When rhombohedral GaS in R$\bar{3}$m is calculated with PBE+D3(BJ), the volume is 21.8 Å³ per atom. As measured, GaS (P63/mmc) has a volume of 21.57 Å³/atom (diffraction).
When a (110)-oriented surface of orthorhombic PdNi$_3$ in Pmmm (slab thickness = 4.1 Å) is calculated with DFT (PBEsol), the surface energy is 1.99 J/m².
When a Ca atom occupying a K lattice site (CaK) in orthorhombic K$_2$ZrO$_3$ in Pnma (on 1 of 8 sublattice sites) is calculated with r2SCAN meta-GGA, the mean distance from the doped site to its 6 nearest neighbours is 2.580 Å and the change in volume per atom is 4.066 %.
We ran DFT (PBEsol) on a Mg atom occupying an In lattice site (MgIn) in CuPt-ordered In$_{0.5}$Ga$_{0.5}$P (x_Mg = 25%) and found that its computed widest gap near the Fermi level is 0.766 eV and its computed gap between filled and empty levels is 0.000 eV. In experiments on undoped In0.5Ga0.5P (CuPt-ordered, R3m), the band gap is 1.85 eV (298 K, ordered alloy, smallest gap observed).
We ran HSE06 hybrid DFT on the (010) surface of Si2N2O in Cmc21 (8.3 Å film) and found that its electron affinity is 3.00 eV.
We ran DFT (PBE) on a (110)-oriented surface of tetragonal YInN$_2$ in P4/mmm (slab thickness = 7.2 Å) and found that its computed band gap is 0.00 eV.
When a 2D slab of triclinic MnS$_2$ in P$\bar{1}$ (thickness of 2 layers) is calculated with PBE+D3(BJ) (remark: doubtful), the ionization potential is 5.59 eV.
When a (100)-oriented surface of orthorhombic ordered W$_{0.25}$Mo$_{0.75}$C in Imm2 (slab thickness = 7.2 Å) is calculated with r2SCAN meta-GGA (remark: doubtful), the density of states within about 0.2 eV of the Fermi level is 0.360 states/eV per atom.
When a (11$\bar{2}$0)-oriented surface of rhombohedral ordered SnS$_{0.5}$Se$_{0.5}$ in R$\bar{3}$m (slab thickness = 8.3 Å) is calculated with LAK, the electron affinity is 3.53 eV.
When a (010)-oriented surface of MnP-type CoAs (slab thickness = 5.2 Å) is calculated with DFT (PBE), the surface energy is 1.29 J/m².
We ran HSE06 hybrid DFT on the neutral Zr vacancy (VZr) in trigonal ordered Zr$_{0.5}$Ti$_{0.5}$S$_2$ in P$\bar{3}$m1 (calculated in a cell of 24 atoms) (remark: doubtful: the moment doesn't fit the electron count, so bands are partly filled on this k-mesh) and found that its computed gap between filled and empty levels is 0.000 eV, its net spin moment of the cell is 2.5 μB and its largest spin moment on one atom is 0.341 μB.
We ran DFT (PBEsol) on a (001)-oriented surface of monoclinic Rh$_2$Al$_9$ in P2$_1$/c (slab thickness = 8.6 Å) and found that its computed band gap is 0.00 eV.
We ran DFT-LDA on a film with its surfaces parallel to the (001) planes of NbC (approximately 9 Å thick, with Cr on the outermost Nb sites) and found that its work function is 4.98 eV.
We ran PET-MAD-S 1.6 (machine-learned potential) on triclinic CdIn$_6$As$_4$Sb$_3$ in P1 (distant dopant pair) and found that its interaction energy of the pair (negative for attraction) is 0.186 eV.
We ran optB86b-vdW on the neutral Hf vacancy (VHf) (site 2 of 2) in orthorhombic ordered Hf$_{0.75}$Ti$_{0.25}$O$_2$ in C222 (calculated in a cell of 36 atoms) (remark: doubtful: the moment doesn't fit the electron count, so bands are partly filled on this k-mesh) and found that its net spin moment of the cell is 1.357 μB and its largest spin moment on one atom is 0.554 μB.
When Zr substituting for Sn (site 1 of 2) in a sheet of Sn3Se2S4 (1 in 12) is calculated with r2SCAN meta-GGA, the electron affinity is 5.54 eV.
We ran HSE06@PBE on a (10$\bar{1}$0)-oriented surface of 6H-ZnS (slab thickness = 4.4 Å) and found that its electron affinity is 3.96 eV. Experiment gives ZnS (zincblende, F-43m) an electron affinity of 3.9 eV.
We ran AM05 on a (100)-oriented surface of monoclinic ZnSiO$_3$ in C2/m (slab thickness = 11.8 Å) and found that its electron affinity is 4.93 eV.
We ran HSE06@PBE on a (010)-oriented surface of orthorhombic ordered Mg$_{0.5}$Zn$_{0.5}$O in Pmc2$_1$ (slab thickness = 16.8 Å) and found that its ionization potential is 6.67 eV.
We ran r2SCAN meta-GGA on a neutral Ge-on-Si antisite (next to 1 Ge, 2 Si and 1 Sn) in Sn3Si8Ge in P31m (36-atom cell, from the pure elements) and found that its formation energy is -0.13 eV.
We ran r2SCAN meta-GGA on Ba4HfTiZr2O12 in I4/mmm and found that its volume is 14.2 Å³ per atom.
We ran r2SCAN meta-GGA on monoclinic InNbS$_2$Se$_2$ in Pm and found that its density of states within about 0.4 eV of the Fermi level is 0.236 states/eV per atom.
We ran r²SCAN+SOC on a F atom occupying a N lattice site (FN) (next to 6 Nb) in hexagonal ordered Ta$_{0.5}$Nb$_{0.5}$N in P$\bar{6}$m2 (x_F = 6.25%) and found that its density of states within about 0.4 eV of the Fermi level is 0.195 states/eV per atom.
We ran DFT-LDA on the (110) surface of Al2Ru in Fm-3m (10.2 Å film) and found that its surface energy is 1.72 J/m².
We ran DFT-LDA on the (10-10) surface of hexagonal InGaO3 in P63/mmc (8.6 Å film) and found that its surface energy is 1.20 J/m².
We ran rev-vdW-DF2 on a 2D slab of monoclinic HfSnSe$_4$ in P2/m (thickness of 2 layers) and found that its computed band gap is 0.00 eV.
When monoclinic Co$_2$Ir$_7$Ag$_2$Cu in Pm is calculated with SevenNet-l3i5 (machine-learned potential), the shear modulus (Hill average) is 53.36 GPa, the Young's modulus (Hill average) is 146.2 GPa and the highest zone-centre vibration of the computed cell is 299.3 cm⁻¹.
When a (10$\bar{1}$1)-oriented surface of rhombohedral W$_6$Cr$_7$ in R$\bar{3}$m (slab thickness = 8.2 Å) is calculated with DFT (PBE) (remark: doubtful), the computed band gap is 0.00 eV.
We ran optB86b-vdW on a (100)-oriented surface of orthorhombic Ti$_2$PtPdSi$_2$ in Pmn2$_1$ (slab thickness = 7.6 Å) (remark: doubtful: it includes the strain energy of another functional's geometry) and found that its surface energy is 2.52 J/m².
When monoclinic Hf$_2$Sn$_2$S$_3$Se$_5$ in Cm is calculated with r²SCAN+D3(BJ), the lattice constant a is 13.78 Å, the lattice constant b is 3.737 Å, the lattice constant c is 12.94 Å, the density is 6.060 g/cm³, the mean distance to the nearest neighbour is 2.608 Å and the β of the conventional cell is 116.8 °.
We ran rVV10 on an Y atom occupying a Sr lattice site (YSr) in tetragonal SrC$_2$ in I4/mmm (on 1 of 8 sublattice sites) (remark: doubtful: the moment doesn't fit the electron count, so bands are partly filled on this k-mesh) and found that its computed widest gap near the Fermi level is 1.271 eV and its computed gap between filled and empty levels is 0.000 eV.
We ran DFT (PBE) on a film with its surfaces parallel to the (110) planes of Zr$_2$PtCu (around 9 Å in thickness) and found that its density of states within about 0.2 eV of the Fermi level is 1.006 states/eV per atom.